- 4H-tin disulfide, Pb dopant on a Sn site, substituted fraction x = 1/8: evGW0@PBEsol calculated widest gap near the Fermi level 0.981 eV, calculated gap between filled and empty levels 0.981 eV [experimental value: undoped SnS2 (4-layer polytype, P63mc): band gap = 2.22 eV (optical absorption)]